First-principles data

When Mn3Ge (D0_22, I4/mmm) is measured, the saturation moment per atom is 0.23 μB (298 K, composition Mn3.4Ge). revPBE+D3 gives hexagonal Mn₃Ge in P6₃/mmc (remark: in its own antiferromagnetic order) a magnetic moment of 0.00 μB/atom.
AM05 gives Fe₇C₃ in Pnma a magnetic moment of 1.09 μB/atom.
In experiments on PdH (Fm-3m), a = 4.09 Å. PBE+D3 gives rock-salt palladium monohydride a lattice constant a of 4.078 Å.
When TlAsS2 (P21/c) is measured, the volume is 25.76 Å³/atom (diffraction). r2SCAN+rVV10 gives TlAsS₂ in P2₁/c a volume of 25.8 Å³/atom.
r2SCAN0 predicts that PbFeO(BO₃) in Pnma has a spin moment of Fe of 4.06 μB.
rev-vdW-DF2 predicts that Cs2W3O9(TeO3) in P63 has a calculated least direct gap of 2.81 eV.
hybrid DFT (HSE06) predicts that BiVO₂(SeO₃)₂ in P2₁/c (remark: it relaxed far from the starting structure) has a formation energy of -1.31 eV/atom.
Measurements on PbSe (Fm-3m) find a formation enthalpy of -23.8 kcal/mol, or -0.516 eV/atom (NaCl type, 298 K). rev-vdW-DF2 predicts that rock-salt PbSe in Fm-3m has a formation energy of -0.56 eV/atom.
As measured, KH3Se2O6 (Pbcn) has an optical gap of 4.9 eV (single crystal, 298 K, approximate value, optical absorption edge). MS2 predicts that potassium trihydrogen selenite (KH₃Se₂O₆) in Pbcn has a calculated band gap of 5.11 eV.
r2SCAN0 gives O'3-NaNiO2 in C2/m an elastic constant C33 of 238 GPa, an elastic constant C44 of 77.7 GPa and an elastic constant C66 of 103 GPa.
In the lab, BeAl2O4 (Pnma) shows a refractive index of 1.75 (chrysoberyl, at 589 nm, single value) and a size of the birefringence of 0.009 (chrysoberyl, single crystal, natural gem). DFT (r2SCAN) gives beryllium aluminum oxide (BeAl₂O₄) in Pnma (after r2SCAN+rVV10 structural relaxation) (remark: of the electrons alone, at long wavelengths) a refractive index of 1.73 and a birefringence of 0.00692.
As measured, Si (Fd-3m) has a volume of 20.02 Å³/atom (diffraction). DFT (PBE) predicts that elemental silicon (Si) has a volume of 20.5 Å³/atom.